{"formula": "GeSe", "sg": "R-3m", "case": "applied [1-100]–[11-20] shear of +2.4%", "xc": "r²SCAN+rVV10", "remark": "without LO-TO splitting", "highest phonon wavenumber at q = 0 (without LO–TO splitting) [cm⁻¹]": 258, "experimental value": "unstrained GeSe (gamma, hexagonal layered, P63mc): highest zone-centre phonon = 269 cm⁻¹ (Raman spectroscopy)"}
{"formula": "Mg2Al2S2Se3", "sg": "P-3m1", "case": "-1.5% axial strain in the [1-100] direction", "xc": "HSE06+D3", "remark": "without LO-TO splitting", "highest phonon wavenumber at q = 0 (without LO–TO splitting) [cm⁻¹]": 585}
{"formula": "FrCsPb2F6", "sg": "Fm-3m", "case": "(111) biaxial strain, ε = -2.4%", "xc": "DFT-HSE06", "calculated minimum direct band gap [eV]": 3.752, "strain energy [meV/atom]": 4.261, "half-trace of the in-plane stress tensor (compression negative) [GPa]": -1.218}
{"formula": "MgBiO3", "sg": "R-3", "case": "-1% biaxial strain in the (10-10) plane", "xc": "DFT-PBEsol", "remark": "without LO-TO splitting", "highest phonon wavenumber at q = 0 (without LO–TO splitting) [cm⁻¹]": 567}